First-principles data

| Formula | Space group | Method | Remark | Result | experimental value |
|---|---|---|---|---|---|
| Sr$_{2}$MgP$_{2}$ | #36 | r2SCAN+rVV10 | - | theoretical E$_{g}$ (direct) 1.83 eV | - |
| Ba$_{5}$P$_{2}$O$_{2}$ | #46 | r2SCAN+rVV10 | - | theoretical E$_{g}$ (direct) 1.48 eV | - |
| Sc$_{2}$Ti$_{2}$O$_{7}$ | #12 | DFT-r2SCAN | - | theoretical E$_{g}$ (direct) 4.34 eV | - |
| SrNiRuO$_{6}$ | #5 | r2SCAN+U | - | theoretical E$_{g}$ (direct) 0.23 eV | - |
| HoNa₃Cl₆ | P2₁/c | r2SCAN+rVV10 | 4f levels left out | theoretical E$_{g}$ (direct) 5.94 eV | - |
| GaAlTe$_{2}$ | #187 | r2SCAN+rVV10 | - | theoretical E$_{g}$ (direct) 1.45 eV; theoretical fundamental gap including spin–orbit effects 0.73 eV | - |
| Mg$_{2}$AlCr$_{3}$S$_{8}$ | #166 | DFT-r2SCAN | - | theoretical E$_{g}$ (direct) 2.25 eV | - |
| Rb$_{10}$SrSn$_{12}$ | #217 | DFT-r2SCAN | - | theoretical E$_{g}$ (direct) 1.30 eV; theoretical fundamental gap including spin–orbit effects 1.20 eV | - |
| Mn$_{3}$PS$_{8}$ | #166 | r2SCAN+rVV10 | - | theoretical E$_{g}$ (direct) 0.44 eV | - |
| Bi$_{4}$MgTe$_{7}$ | #164 | r2SCAN+rVV10 | - | theoretical E$_{g}$ (direct) 0.82 eV; theoretical fundamental gap including spin–orbit effects 0.06 eV | - |
| LiCrSi$_{2}$O$_{6}$ pyroxene | #15 | r2SCAN+U | - | theoretical E$_{g}$ (direct) 3.71 eV | - |
| CuAgBa₂Te₂F₂ | P-4m2 | DFT-r2SCAN | - | theoretical E$_{g}$ (direct) 1.77 eV; theoretical fundamental gap including spin–orbit effects 1.60 eV | - |
| alpha-NaAlO$_{2}$ | #166 | DFT-r2SCAN | - | theoretical E$_{g}$ (direct) 5.91 eV | - |
| MgTiN$_{2}$ | #62 | DFT-r2SCAN | - | theoretical E$_{g}$ (direct) 0.93 eV | - |
| CaLa$_{2}$S$_{2}$F$_{4}$ | #139 | DFT-r2SCAN | - | theoretical E$_{g}$ (direct) 2.15 eV | - |
| BiInS$_{3}$ | #11 | r2SCAN+rVV10 | - | theoretical E$_{g}$ (direct) 1.78 eV; theoretical fundamental gap including spin–orbit effects 1.08 eV | BiInS3 (Pnma): band gap 1.3 eV (film, 500 nm, optical absorption) |
| Gd(OH)3 | P63/m | DFT-r2SCAN | - | theoretical E$_{g}$ (direct) 4.31 eV | - |
| HgCdS$_{2}$ | #115 | r2SCAN+rVV10 | - | theoretical E$_{g}$ (direct) 0.60 eV; theoretical fundamental gap including spin–orbit effects 0.58 eV | - |
| Al(SO$_{4}$)F | #15 | DFT-r2SCAN | - | theoretical E$_{g}$ (direct) 7.18 eV | - |
| Be3N2 | Ia-3 | DFT-r2SCAN | - | theoretical E$_{g}$ (direct) 3.99 eV | Be3N2 (Ia-3): band gap 3.8 eV (film, ellipsometry) |
| Ba3Dy4O9 | R32 | DFT-r2SCAN | 4f levels left out | theoretical E$_{g}$ (direct) 3.80 eV | - |
| Y$_{2}$Ge$_{2}$O$_{7}$ | #12 | DFT-r2SCAN | - | theoretical E$_{g}$ (direct) 4.77 eV | - |
| Hf(CN2)2 | Pbcn | DFT-r2SCAN | - | theoretical E$_{g}$ (direct) 3.11 eV; theoretical fundamental gap including spin–orbit effects 3.11 eV | - |
| MnV$_{2}$O$_{5}$ | #63 | r2SCAN+U | - | theoretical E$_{g}$ (direct) 1.06 eV | - |
| CrO(OH) | #31 | r2SCAN+U | - | theoretical E$_{g}$ (direct) 3.12 eV | - |
| Bi$_{3}$AsSe$_{3}$ | #11 | r2SCAN+rVV10 | - | theoretical E$_{g}$ (direct) 0.60 eV; theoretical fundamental gap including spin–orbit effects 0.00 eV | - |
| Ag$_{3}$NSeO$_{3}$ | #161 | DFT-r2SCAN | - | theoretical E$_{g}$ (direct) 1.05 eV | - |
| Tl$_{2}$CdSnTe$_{4}$ | #121 | r2SCAN+rVV10 | - | theoretical E$_{g}$ (direct) 0.72 eV; theoretical fundamental gap including spin–orbit effects 0.46 eV | - |
| Na$_{2}$GdCl$_{5}$ | #62 | DFT-r2SCAN | - | theoretical E$_{g}$ (direct) 3.86 eV | - |
| NaBa$_{3}$IrO$_{6}$ | #167 | DFT-r2SCAN | - | theoretical E$_{g}$ (direct) 0.28 eV; theoretical fundamental gap including spin–orbit effects 0.27 eV | - |
| Cr(SO$_{4}$)F | #15 | r2SCAN+U | - | theoretical E$_{g}$ (direct) 3.17 eV | - |
| NaI | Fm-3m | r2SCAN+rVV10 | - | theoretical E$_{g}$ (direct) 4.47 eV; theoretical fundamental gap including spin–orbit effects 4.13 eV | band gap 5.86 eV, band gap 5.8 eV |